Calculated properties

Formula	Space group	System	Method	Remark	Volume [A^3/atom]	measured
delta-WC	-	-	DFT (PBEsol)	-	10.4	volume 10.32 Å³/atom (diffraction)
Ti2TaMoSi4	Pmm2, orthorhombic	-	DFT (PBE)	-	15.1	-
Nb5Al2C3	R-3m, rhombohedral	+2.25% biaxial strain in the (0001) plane	DFT (PBEsol)	-	14.0	-
GeAs2S2Te2	Imm2	at 4 GPa	DFT (PBEsol)	-	22.1	-
Ba2CoMnO5	Ima2, orthorhombic	-	PBE+U	-	14.8	-
AsSbSTe2	R3m, rhombohedral	-	SevenNet-0+D3(BJ) (machine-learned potential)	-	26.8	-
K6AuCuO2	P-6m2, hexagonal	-	DFT (PBEsol)	-	30.2	-
wurtzite GaN	P63mc	at 5 GPa	GFN1-xTB (tight binding)	-	12.4	GaN (P63mc) at ambient pressure: volume 11.52 Å³/atom (diffraction)
In5AlP4As2	P3m1, trigonal	-3% biaxial strain in the (0001) plane	DFT (PBEsol)	-	24.3	-
B2Al3P4As	R3m, rhombohedral	-	DFT (PBEsol)	-	17.2	-
Ba2TiZrO6	P4mm, tetragonal	-	rigid-ion Morse (force field)	doubtful	13.8	-
Bi2Te	P-3m1, trigonal	+1.5% biaxial strain in the (0001) plane	GFN1-xTB (tight binding)	-	31.8	-